Within GW (G₀W₀@PBE), ZrNF [F-43m] (+1% uniaxial strain along [001]) is found to have a theoretical smallest direct gap of 4.893 eV.

h-BN [P6_3/mmc] (at a pressure of 4 GPa) was studied in HSE06@PBE, where its theoretical smallest direct gap equals 4.448 eV. Experimentally, BN (hexagonal (layered), P63/mmc) has a smallest direct gap of 6.42 eV (film, 300 K, photocurrent excitation spectroscopy).

Within GGA-PBEsol, InGaAl2P4 [Pm] (under uniaxial strain of -1.5% in the [010] direction) is found to have a theoretical smallest direct gap of 1.451 eV.

Within GGA-PBE, K4NaCl5 [R-3m] is found to have a theoretical smallest direct gap of 4.953 eV.

Within HSE06@PBE, calcite LuBO3 [R-3c] is found to have a theoretical smallest direct gap of 7.188 eV.

H2O [P42nm] (+2.4% uniaxial strain along [001]) was studied in GLLB-SC, where its theoretical smallest direct gap equals 9.821 eV. In experiments on unstrained H2O (ice, P63/mmc), the optical gap is 7.4 eV (ultraviolet absorption edge).

Within r2SCAN+D4, AsI3 [R-3] (under uniaxial strain of +0.8% in the [1-100] direction) is found to have a theoretical smallest direct gap of 2.419 eV.

Cu2ZnTiSe4 [I-42m] was studied in SCAN, where its theoretical smallest direct gap equals 0.759 eV.